ZrSnS4 (zirconium tin sulfide), free-standing 2D crystal, +3% uniaxial strain in its plane, at right angles to a shortest lattice vector, other dimensions held by GGA-PBEsol => electron affinity χ 6.34 eV
tetragonal Ca5Co2Cd intermetallic (I4/mcm) by GGA-PBE => enthalpy of formation 0.00 eV atom⁻¹
rhombohedral Hf2Ta3N5 (hafnium tantalum nitride) (R-3m) by optB88-vdW => electronic DOS in a window of about ±0.2 eV centered on the Fermi energy 0.403 states/eV per atom
monoclinic MgZn3S4 (magnesium zinc sulfide) (Pm), +2.4% uniaxial strain along [010], other dimensions held by HSE06@PBE => computed band gap 3.45 eV; vs experimental value: Zn0.75Mg0.25S (alloy, P63mc): band gap = 3.95 eV (film, 300 K, optical transmission)
rhombohedral GaFeO3 (gallium iron oxide) (R32), -1.2% biaxial strain in the (11-20) plane by CHGNet 0.3.0 (machine-learned potential) (remark: not the ground state) => cell volume per atom 10.2 A^3/atom
rhombohedral RbLiTaNbO6 (R3m) by LDA => cell volume per atom 12.4 A^3/atom
trigonal MgZnO2 (magnesium zinc oxide) (P3m1), +1% biaxial strain in the (0001) plane by GGA-PBEsol => harmonic mean of the directional hole effective masses 0.891 m_e, strain energy per atom 1.341 meV per atom, ⟨σ_∥⟩ (tension positive) 1.901 GPa
trigonal PbSbAsO6 (P312), +1% biaxial strain in the (0001) plane by GGA-PBE => lowest ω_opt(Γ) (< 0 if imaginary) 72.95 1/cm, mean clamped-ion dielectric constant 4.603, zero-frequency electronic refractive index (directional average) 2.146, signed birefringence (n_ε − n_ω) -0.059
orthorhombic AlTaO4 (aluminum tantalum oxide) (Cmc2_1), +3% uniaxial strain along [001], other dimensions held by PBEsol0 => computed smallest direct gap 5.796 eV
trigonal Sn3Si (tin silicide) (P3m1) by HSE03 (remark: doubtful: the step to a band edge, which was taken from another method's bands, may not hold here) => computed smallest direct gap 0.275 eV
rhombohedral WMoS4 (tungsten molybdenum sulfide) (R3m), +1% biaxial strain in the (0001) plane by GFN1-xTB (tight binding) (remark: doubtful: it relaxed to a cell whose proportions differ from the given one's by over 8%) => electron effective mass m* 0.82 m_e
hexagonal PbZnTe2 (lead zinc telluride) (P-6m2) by optB88-vdW => cell volume per atom 39.6 A^3/atom
tetragonal La2CrO6 (lanthanum chromium oxide) (I-42m) by GGA-PBEsol => ρ_calc 5.086 g/cm3, average nearest-neighbor distance 1.981 Å, cell parameter a 4.239 Å, c-axis lattice parameter 15.47 Å, mean distance between the chromium site and the 4 closest atoms 1.642 Å
monoclinic CaZn2N2 (calcium zinc nitride) (P2/m), on the lattice of SrZn2N2 by r²SCAN (remark: doubtful: the average over energy may be far from the value at the Fermi level itself, and can even change the other way) => electronic DOS in a window of about ±0.2 eV centered on the Fermi energy 0.132 states/eV per atom
monoclinic Ni4SiGe3 (Pm), -0.8% biaxial strain in the (100) plane by r²SCAN => electronic DOS in a window of about ±0.2 eV centered on the Fermi energy 0.272 states/eV per atom
rhombohedral Sr2F3Cl (R3m), at 2 GPa by PBE+D3(BJ) => computed smallest direct gap 6.003 eV
tetragonal Ba2RuTaO6 (barium ruthenium tantalum oxide) (P4/mmm), +1.2% biaxial strain in the (001) plane by GGA-PBEsol => net magnetization 0.11 Bohr magnetons per atom
trigonal InScN2 (indium scandium nitride) (P3m1) by GW (G0W0@PBE) => computed band gap 2.31 eV
SiGe2Sb4 (P21/m) by LDA => cell volume per atom 31.9 A^3/atom
trigonal SiSn (P3m1) by B3LYP => computed smallest direct gap 1.740 eV
hexagonal Mn2PCl (P-6m2) by LDA => computed band gap 0.52 eV
cubic GaAl3N4 (gallium aluminum nitride) (P-43m), -1.6% biaxial strain in the (001) plane by GGA-PBEsol => electron effective mass m* 0.42 m_e
hexagonal NiCd intermetallic (P-6m2) by GGA-PBEsol => DOS at the Fermi level 0.771 states/eV per atom
orthorhombic HfTiO4 (hafnium titanium oxide) (Cmmm) by LDA => ΔE relative to Pc 62.63 meV per atom